When Cl2 Mg1 in P63/mmc is calculated with PBEsol+D3(BJ), the calculated smallest direct gap is 3.948 eV. In experiments on Cl2 Mg1 (R-3m), the band gap is 9.2 eV. When B1 Cu3 Ga2 Ti3 in Amm2 is calculated with DFT-PBEsol, the volume is 13.3 Å³/atom. We ran HSE06@PBE on MgZnSe2 in P3m1 (+1.5% uniaxial strain along [0001]) and found that its calculated band gap is 2.61 eV. When N2 P1 V6 in P-31m (P-31m order with 33% unlike pairs) is calculated with PET-OMat-S (machine-learned potential), the volume is 11.9 Å³/atom. We ran DFT-PBE on TaNbP2 in P1 and found that its energy relative to the C2 order is -0.246 meV/atom. We ran PET-OMAD-S (machine-learned potential) on MgScTe2I in P2/m and found that its lowest optical phonon at the zone centre (negative if imaginary) is -133.2 cm⁻¹. When D022 TaAl3 is calculated with DFT-PBEsol, the formation energy is -0.32 eV/atom. Experiment gives it a formation enthalpy of -26.1 kcal/mol (298 K). We ran DFT-PBEsol on O4 Ti1 V1 in Cmmm and found that its density of states within about 0.2 eV of the Fermi level is 0.461 states/eV per atom, its spin polarisation near the Fermi level is 97.40 % and its largest spin moment on one atom is 0.735 μB. We ran DFT-PBEsol on Ag1 Fe5 Ni4 Pt2 in Pmm2 and found that its lattice constant a is 3.672 Å, its lattice constant b is 3.687 Å, its lattice constant c is 10.75 Å, its density is 11.55 g/cm³, its mean distance to the nearest neighbour is 2.549 Å and its shortest distance from Ni to its first shell of neighbours is 2.537 Å. We ran MS2 on Au1 Ge2 in Fm-3m and found that its density of states within about 0.2 eV of the Fermi level is 0.500 states/eV per atom and its mean Fermi velocity is 8.811 10⁵ m/s. When Fe2 O8 Te3 in C2/c is calculated with PBE+U, the largest spin moment on one atom is 3.740 μB. When Au2 Mn3 Pt1 Sb3 in P3m1 is calculated with DFT-PBEsol, the magnetic moment is 1.52 μB/atom. We ran WC on orthorhombic CaTiO3 (-1% uniaxial strain along [001]) and found that its energy relative to the unstrained cell is 0.901 meV/atom and its uniaxial stress, positive in tension is -2.429 GPa. When Bi2 S3 in Pnma is calculated with DFT-HSE06, the calculated smallest direct gap is 1.874 eV. When Bi2 S3 (Pnma) is measured, the smallest direct gap is 1.7 eV (electrodeposited film). When Co3 Ni1 Si8 in R-3m (-2% biaxial strain in the (0001) plane) is calculated with MACE-MPA-0 (machine-learned potential), the energy relative to the unstrained cell is 12.06 meV/atom and the mean in-plane stress, positive in tension is -7.377 GPa. We ran DFT (LDA) on Ag2GaVTe4 in I-4 and found that its formation energy is -0.07 eV/atom. When Mn3 O8 V1 in R-3m (+0.75% uniaxial strain along [11-20]) is calculated with DFT (LDA), the magnetic moment is 0.79 μB/atom. When ZrTiGe2 in R-3m (+0.8% uniaxial strain along [0001]) is calculated with rev-vdW-DF2, the volume is 19.1 Å³/atom. We ran DFT (LDA) on In4NAsSb2 in R3m and found that its density of states within about 0.2 eV of the Fermi level is 0.216 states/eV per atom. We ran PBE+D3(BJ) on Rb in Fm-3m and found that its bulk modulus is 3 GPa. When Rb (Im-3m) is measured, the bulk modulus is 2.61 GPa (isothermal, diamond anvil cell XRD). When wurtzite LiF is calculated with DFT-PBE (remark: without LO-TO splitting), the highest zone-center phonon is 525 cm-1. In experiments on LiF (Fm-3m), the highest zone-centre phonon is 305.2 cm⁻¹. We ran PBE+D3(BJ) on Al1 B7 P8 in Imm2 and found that its formation energy is 0.19 eV/atom. We ran PET-OMAD-S (machine-learned potential) on Ga1 In1 O3 in R32 and found that its volume is 11.2 Å³/atom. Experimentally, Ga1 In1 O3 (P63/mmc) has a volume of 11.42 Å³/atom (diffraction). When a sheet of Hf2ZrS2Se4 (-2% biaxial strain in its plane) is calculated with DFT-PBEsol, the electron affinity is 5.27 eV.